Calculated properties

Nb2Ta4Mo3 in P-3m1, on the lattice of Nb2W4Mo3 by HISS -> density of states within about 0.2 eV of the Fermi energy 0.732 states/eV per atom
AuPO4 in C2/c by r2SCAN (remark: without LO-TO splitting) -> maximum zone-center phonon frequency (no LO-TO splitting) 1094 cm^-1
Na6OTe2 in P-3m1 by PBEsol -> bulk modulus 26 GPa
ZrHf2CN2 in Imm2 by PET-OMat-S (machine-learned potential) (remark: without LO-TO splitting) -> maximum zone-center phonon frequency (no LO-TO splitting) 594 cm^-1
AgAlTi₆ in P6̄m2 by r2SCAN -> cell volume per atom 16.8 Å^3/atom
CdIn₂MgPt₂ in P4̄m2 by LDA -> density of states within about 0.2 eV of the Fermi energy 0.413 states/eV per atom
ζ′-Au₅Sn, ε_[0001] = +0.75%, uniaxial by HSE06 (remark: without LO-TO splitting) -> maximum zone-center phonon frequency (no LO-TO splitting) 127 cm^-1
FePtP in P4/nmm by HSE06 -> cell volume per atom 12.5 Å^3/atom
GeMgO₆Sc₂ in R3 by r2SCAN (remark: without LO-TO splitting) -> maximum zone-center phonon frequency (no LO-TO splitting) 671 cm^-1
Ge₃Hf₄Nb₂SiTa₂ in C2 by PET-OMat-S (machine-learned potential) -> transverse acoustic velocity v_T in polycrystalline form 2.513 km/s, Debye temperature from elastic constants 317.0 K
Zn2TeSe in P-4m2 by LDA -> formation energy referenced to the F4̄3m phases of ZnTe and ZnSe 24.24 meV/atom
GaAl3N4 in C2/m, -1.5% biaxial strain in the (001) plane, other dimensions held by HSE06 -> theoretical minimum direct band gap 5.336 eV [experiment: GaAl3N4 (alloy, P63mc): band gap = 5.2 eV (film, doped, 295 K, photoluminescence)]
L12 TaRh3 in Pm-3m, -3.6% uniaxial strain along [110], other dimensions held by PBEsol -> density of states within about 0.2 eV of the Fermi energy 0.496 states/eV per atom, ⟨v_F⟩ 5.576 10⁵ m/s, strain energy per atom 36.07 meV/atom, applied uniaxial stress (σ > 0 for tension) -23.51 GPa
Cu6MgAl in Fm-3m, on the lattice of Pt6MgAl by WC -> density of states within about 0.2 eV of the Fermi energy 0.341 states/eV per atom
AsLaO₃ in R3m by r²SCAN+D3(BJ)-ATM -> softest optical mode frequency at q = 0 (negative if unstable) 120.3 cm^-1, relative permittivity ε_r (electronic contribution, averaged over directions) 3.311, n_avg (long-wavelength limit, mean over directions) 1.819, extraordinary minus ordinary refractive index -0.082
B₂Mn₂Rh in Cmmm, [010], [001] shear strain component = +1.5% by PBEsol (remark: without LO-TO splitting) -> maximum zone-center phonon frequency (no LO-TO splitting) 784 cm^-1
ScBrI2 in C2/m, at 3 GPa by HSE06+D3 -> softest optical mode frequency at q = 0 (negative if unstable) 44.98 cm^-1
TiRhIr2Al8 in P4/mmm by optB88-vdW -> density of states within about 0.4 eV of the Fermi energy 0.493 states/eV per atom
Hf₂NbTe₆ in P3̄1m by rVV10 -> theoretical band gap E_g 0.00 eV
CsRbTl2Hg2S4 in P2 by HSE06 -> theoretical band gap E_g 2.24 eV
Mg₂Ni₃W in P4/mmm by PBEsol (remark: without LO-TO splitting) -> maximum zone-center phonon frequency (no LO-TO splitting) 292 cm^-1
AgAuRb₂Te₂ in P6̄m2 by HSE06 -> cell volume per atom 34.6 Å^3/atom
Pt3Ag2 in P-3m1 by PBEsol -> cell volume per atom 15.5 Å^3/atom
Cd₆SSe₄Te in P3m1 by r²SCAN0 -> theoretical band gap E_g 1.74 eV